Simulation summary

Ba₂CaOsO₆ (Fm3̄m, no. 225)
functional: rev-vdW-DF2
ΔHf: -2.51 eV per atom

beta-pearl ash (C2/c, no. 15), +1% uniaxial strain along [010]
functional: SevenNet-0 (machine-learned potential)
E_strain: 0.255 meV/atom
uniaxial stress (+ tensile, − compressive): 0.495 GPa

copper indium telluride (CuInTe₂) (I4̄2d, no. 122)
functional: DFT (PBEsol)
average volume per atom: 29.4 Å^3/atom
observed: volume = 29.33 Å³/atom (diffraction)

Ge₂OF₅ (C2/m, no. 12)
functional: DFT (PBE)
remark: doubtful: it includes the strain energy of another functional's geometry
ΔHf: -2.13 eV per atom

Co₃Au₃Sn₂ (Amm2, no. 38), -1% uniaxial strain along [100]
functional: DFT (PBEsol)
D(E) averaged from about 0.2 eV below to about 0.2 eV above EF: 1.164 states/eV per atom
spin polarization near the Fermi level: -64.16 %
maximum site-projected spin moment: 1.560 Bohr magnetons

ZnGeAl (P4mm, no. 99)
functional: DFT-LDA
average volume per atom: 16.8 Å^3/atom

HfTaN₂ (P4/mmm, no. 123)
functional: SevenNet-0 (machine-learned potential)
average volume per atom: 11.2 Å^3/atom

TiSiC₂ (P6₃mc, no. 186)
functional: DFT (PBEsol)
calculated density: 3.583 g cm⁻³
mean distance to the closest neighbouring atom: 1.929 Å
unit-cell parameter a: 3.170 Å
c: 10.65 Å
mean distance between the titanium site and the 4 closest atoms: 2.010 Å